Simulation summary

monoclinic Na3Mn2P3 in P21/m / r2SCAN meta-GGA / atomic volume 20.8 Å³ per atom
(105)-oriented tetragonal Co2Be surface in I4/mmm / r2SCAN meta-GGA / vacuum work function 4.67 eV
tetragonal NbCuSiSb in P4/nmm / r2SCAN+rVV10 / atomic volume 16.5 Å³ per atom
chalcopyrite zinc tin nitride / r2SCAN+rVV10 / volumetric mass density 6.59 g cm⁻³ / energy relative to the most stable decomposition products 7 meV atom⁻¹ / atomization energy per atom 3.83 eV per atom
AuPS4 in P-1, scheme: MBD-FI, parts: chains / HSE06+TS / binding energy between chains from HSE06 with Tkatchenko–Scheffler dispersion 80 meV/Å
hexagonal TiVSn in P63/mcm / r2SCAN meta-GGA / net magnetic moment μ 0.00 Bohr magnetons per atom
tetragonal lanthanum aluminum oxide (LaAlO3) in I-4 / r2SCAN meta-GGA / ΔH_f -3.38 eV per atom; vs experiment: LaAlO3 (perovskite, R-3c): formation enthalpy -1801.6 kJ/mol (298 K)
triclinic Cu3Zn2O5 in P1 / r2SCAN meta-GGA / atomic volume 10.9 Å³ per atom
tetragonal Ba2PtO2 in I4/mmm / r2SCAN meta-GGA / shear modulus μ 36 GPa / modulus of elasticity in tension 93 GPa
rhombohedral ordered Mg0.6Cd0.4O in R-3m / r2SCAN meta-GGA / calculated direct gap E_g^dir 2.28 eV
tetragonal caesium auride (CsAu) in I41/acd / r2SCAN meta-GGA / atomic volume 38.2 Å³ per atom; vs experiment: CsAu (Pm-3m): volume 38.71 Å³/atom (diffraction)
triclinic Ga2NbO5 in P-1 / r2SCAN meta-GGA / ΔH_f -2.33 eV per atom
orthorhombic Mg2IrO4 in Imma, compare: mixture / BEEF-vdW / E_f (BEEF-vdW) -1.847 eV per atom / standard deviation σ_BEEF of the formation energy E_f 0.323 eV per atom / ensemble spread of the energy of decomposition into competing phases 21 meV atom⁻¹ / proportion of ensemble members predicting it to be more stable than the competing-phase mixture 1 %
orthorhombic CoVWN4 in Pmma / r2SCAN meta-GGA / volumetric mass density 8.53 g cm⁻³ / energy relative to the most stable decomposition products 399 meV atom⁻¹ / atomization energy per atom 5.41 eV per atom / D(E_F) 0.45 per eV per atom
monoclinic Mg2(CH2O2N)(BO3) in P21, (001) surface plane / r2SCAN+rVV10 / surface energy per unit area 0.53 J m-2
Sr2CdO3 in P-3m1 / G0W0@HSE06 / min. E_g^dir (G0W0, HSE06 start) 4.77 eV / excess of the smallest direct quasiparticle bandgap over the fundamental one in one-shot GW from HSE06 0.28 eV
trigonal InGeTe3 in P-31m / r2SCAN+rVV10 / atomic volume 31.9 Å³ per atom
Cs7KTl4Mn4Br12Cl12 in Cm / r2SCAN+rVV10 / net magnetic moment μ 0.00 Bohr magnetons per atom
triclinic MoB2O6 in P1 / r2SCAN meta-GGA / calculated VBM–CBM gap 2.97 eV
tetragonal KCu2As in I41/amd / r2SCAN+rVV10 / calculated VBM–CBM gap 0.64 eV
Cr3FeNiSiC in F-43m, double counting: fixed, bands: r2scan, kelvin: 600 / r2SCAN+DMFT at 600 K with a fixed double counting, paramagnetic / DMFT gap in the paramagnetic phase 0.0 eV / largest long-time local moment (z component, paramagnetic DMFT) 0.67 μB / largest DMFT instantaneous local moment m_inst along the spin quantisation axis 2.09 μB
orthorhombic CsFe2P4 in Fddd, double counting: fixed, bands: pbesol, kelvin: 600 / PBEsol+DMFT at 600 K with a fixed double counting, paramagnetic / DMFT gap in the paramagnetic phase 0.0 eV / m*/m_DFT from DMFT 2.23 / γ per formula unit (DMFT) 37.7 mJ/(mol K²) / largest long-time local moment (z component, paramagnetic DMFT) 1.16 μB / largest DMFT instantaneous local moment m_inst along the spin quantisation axis 2.08 μB
CrOsO4 in I41md / r2SCAN+rVV10 / maximum local moment m_max 2.24 μB / μ_0M_s 0.00 T / energy of the lowest non-ferromagnetic order relative to the ferromagnetic state -44 meV per magnetic atom
cubic Mn2MoGe in Fm-3m, ISPIN = 1 / r2SCAN meta-GGA / atomic volume 12.3 Å³ per atom
rhombohedral Fe3Co2 in R-3m / r2SCAN meta-GGA / net magnetic moment μ 2.39 Bohr magnetons per atom
PbCrO4 in Pnma / HSE06 hybrid DFT / calculated VBM–CBM gap 2.96 eV; vs experiment: PbCrO4 (P21/c): band gap 2.3 eV
triclinic Ag2CuSeO4 in P-1 / r2SCAN+rVV10 / calculated direct gap E_g^dir 0.87 eV
orthorhombic yttrium orthoborate (YBO3) in Pnma / r2SCAN meta-GGA / volumetric mass density 3.68 g cm⁻³ / energy relative to the most stable decomposition products 441 meV atom⁻¹ / atomization energy per atom 6.70 eV per atom
triclinic Fe3Ni3Sb4 in P-1 / r2SCAN+rVV10 / net magnetic moment μ 0.00 Bohr magnetons per atom
tetragonal Zr2AuIn2 in I41/amd / r2SCAN meta-GGA / atomic volume 22.7 Å³ per atom
tetragonal Mn4Al3Si5 in P4mm / r2SCAN meta-GGA / net magnetic moment μ 0.74 Bohr magnetons per atom
K3Ti3N5 in Cmc21, start: r²SCAN / GW (G0W0@r2SCAN) / calculated VBM–CBM gap 3.19 eV